## AgPdMg2 (P4/mmm), +3.6% biaxial strain in the (110) plane
PBEsol results
density of states N(E) averaged over approximately EF ± 0.2 eV: 0.351 states/eV per atom
average Fermi velocity: 9.243 10⁵ m/s
total energy per atom referenced to zero strain: 16.94 meV/atom
mean in-plane stress (negative in compression): 4.298 GPa

## NbTaAsP (Imm2), -0.8% biaxial strain in the (100) plane
PBE results
remark: doubtful: the k-mesh, or the interpolation on it, may be too coarse
density of states N(E) averaged over approximately EF ± 0.2 eV: 0.146 states/eV per atom

## Cu3Sn (P-6m2), on the lattice of Au3Sn
r2SCAN results
density of states N(E) averaged over approximately EF ± 0.2 eV: 0.348 states/eV per atom
average Fermi velocity: 10.19 10⁵ m/s

## AlInAsSb (R3m)
PBEsol results
remark: doubtful
density of states N(E) averaged over approximately EF ± 0.2 eV: 0.041 states/eV per atom

## CsCl-type AlRu, on the lattice of RuSi
LDA results
density of states N(E) averaged over approximately EF ± 0.2 eV: 0.695 states/eV per atom
average Fermi velocity: 6.225 10⁵ m/s
shear modulus (VRH average): 143.2 GPa
Young's modulus (Voigt–Reuss–Hill average): 370.7 GPa
elastic modulus C11: 448.8 GPa
elastic modulus C12: 226.2 GPa
experimental value: unstrained AlRu (Pm-3m): shear modulus = 106 GPa (polycrystal, experimental column of Table 8), Young's modulus = 271 GPa (polycrystal, experimental column of Table 8)

## TiSSe, sheet
r2SCAN results
density of states N(E) averaged over approximately EF ± 0.2 eV: 0.221 states/eV per atom

## VWS2Se2 (P-6m2)
PBE+D3(BJ) results
density of states N(E) averaged over approximately EF ± 0.2 eV: 0.429 states/eV per atom
spin polarisation in the vicinity of the Fermi level: -42.81 %
largest local spin magnetic moment μ_spin: 0.653 μ_B

## WTaN2 (Pmm2)
r2SCAN results
density of states N(E) averaged over approximately EF ± 0.2 eV: 0.379 states/eV per atom
average Fermi velocity: 5.176 10⁵ m/s